DFT results

Formula & Symmetry & System & experiment & Theory & Remark & Result \\
\hline
hexagonal NiSbY & P6_3/mmc, no. 194 & - & - & PBEsol & doubtful: the k-mesh, or the interpolation on it, may be too coarse & DOS within ~0.2 eV of EF 0.405 states/eV per atom \\
Ca2LaP2 & R-3m & - & - & LDA & - & DOS within ~0.2 eV of EF 0.393 states/eV per atom \\
tetragonal MnSn2 (manganese distannide) & P4/mmm, no. 123 & - & MnSn2 (I4/mcm): ordered moment = 2.33 μB (for Mn, neutron diffraction) & r²SCAN & not the ground state & DOS within ~0.2 eV of EF 0.494 states/eV per atom; average Fermi velocity 7.528 10⁵ m/s; spin polarisation near the Fermi level -15.28 %; maximum local spin moment 3.994 Bohr magnetons \\
hexagonal La2P2PdPt & P-6m2, no. 187 & -2% biaxial strain parallel to (0001) & - & r²SCAN & - & DOS within ~0.2 eV of EF 0.387 states/eV per atom; half-trace of the in-plane stress tensor (compression negative) -4.989 GPa \\
Mg2ZrN2 & P-3m1 & - & - & PBEsol & - & DOS within ~0.2 eV of EF 0.252 states/eV per atom; G_Hill 57.95 GPa; aggregate Young's modulus Y (VRH) 149.0 GPa; elastic tensor component C11 303.1 GPa; elastic tensor component C12 64.73 GPa; elastic tensor component C13 31.29 GPa \\
MgAg2Cu & I4/mmm & +1.2% biaxial strain in the (110) plane & - & r²SCAN & - & DOS within ~0.2 eV of EF 0.284 states/eV per atom; average Fermi velocity 12.73 10⁵ m/s; ΔE vs. the undeformed cell 1.983 meV per atom; half-trace of the in-plane stress tensor (compression negative) 1.676 GPa \\
Cu6MgAl & P-6m2 & on the lattice of Cu6ZnAl & - & HSE06 & - & DOS within ~0.2 eV of EF 0.252 states/eV per atom \\
cubic CdRh2Sn & Fm-3m, no. 225 & - & - & HSE06 & - & DOS within ~0.2 eV of EF 0.480 states/eV per atom; average Fermi velocity 4.809 10⁵ m/s \\
LaScAs & P4/nmm & on the lattice of SrScAs & - & LDA & - & DOS within ~0.2 eV of EF 1.389 states/eV per atom \\
cubic Au7Ge & Fm-3m, no. 225 & - & - & HSE06 & - & DOS within ~0.2 eV of EF 0.258 states/eV per atom \\
orthorhombic ScV5 & Cmmm, no. 65 & constrained to the ScMo5 lattice & - & PBEsol & - & DOS within ~0.2 eV of EF 1.603 states/eV per atom \\
ZrRhPdCu & Pmmm & - & - & SCAN+rVV10 & - & DOS within ~0.2 eV of EF 0.197 states/eV per atom; average Fermi velocity 3.997 10⁵ m/s \\
tetragonal AgAuMg2 & I-4m2, no. 119 & - & - & WC & - & DOS within ~0.2 eV of EF 0.208 states/eV per atom; average Fermi velocity 10.77 10⁵ m/s \\
cubic MgNZr3 & Pm-3m, no. 221 & - & - & N12 & - & DOS within ~0.2 eV of EF 0.455 states/eV per atom; G_Hill 87.26 GPa; aggregate Young's modulus Y (VRH) 215.8 GPa; elastic tensor component C11 243.6 GPa; elastic tensor component C12 83.15 GPa; elastic tensor component C44 92.27 GPa \\
trigonal In2Ni2Sb & P-3m1, no. 164 & constrained to the Au2In2Sb lattice & - & r²SCAN & - & DOS within ~0.2 eV of EF 0.583 states/eV per atom \\
rhombohedral ordered AgGa1.5Al1.5 & R32, no. 155 & - & - & r²SCAN & - & DOS within ~0.2 eV of EF 0.307 states/eV per atom \\
γ′-tetracobalt nitride & - & +2.4% biaxial strain parallel to (001) & Co4N (Pm-3m): ordered moment = 1.48 μB (film, for Co, 300 K, XMCD) & r²SCAN+SOC & - & DOS within ~0.2 eV of EF 0.946 states/eV per atom; maximum local spin moment 2.099 Bohr magnetons; maximum absolute local orbital moment 0.080 Bohr magnetons \\
tetragonal NiTi2 & I4/mmm, no. 139 & -1.2% biaxial strain parallel to (001) & - & PBEsol & - & DOS within ~0.2 eV of EF 0.800 states/eV per atom; average Fermi velocity 3.228 10⁵ m/s; ΔE vs. the undeformed cell 2.384 meV per atom; half-trace of the in-plane stress tensor (compression negative) -2.057 GPa \\
tetragonal Bi2SnZn & I-42d, no. 122 & +1.5% uniaxial strain parallel to [001] & - & HISS & - & DOS within ~0.2 eV of EF 0.012 states/eV per atom; ΔE vs. the undeformed cell 0.986 meV per atom; stress along the uniaxial loading direction (positive for tension) 0.643 GPa \\
orthorhombic BPd & Cmcm, no. 63 & - & - & LDA & - & DOS within ~0.2 eV of EF 0.322 states/eV per atom; average Fermi velocity 5.724 10⁵ m/s \\
MnGa & P213 & - & - & LDA & - & DOS within ~0.2 eV of EF 1.070 states/eV per atom; spin polarisation near the Fermi level -24.51 %; maximum local spin moment 2.501 Bohr magnetons \\
orthorhombic IrTi5 & Cmmm, no. 65 & - & - & WC & - & DOS within ~0.2 eV of EF 1.379 states/eV per atom \\
orthorhombic AgCu4Li5 & Cmmm, no. 65 & -2.25% uniaxial strain parallel to [100] & - & r²SCAN+rVV10 & - & DOS within ~0.2 eV of EF 0.291 states/eV per atom \\
orthorhombic FeMn2Ni & Pmm2, no. 25 & at p = 2 GPa & - & r²SCAN & - & DOS within ~0.2 eV of EF 1.048 states/eV per atom; average Fermi velocity 2.314 10⁵ m/s \\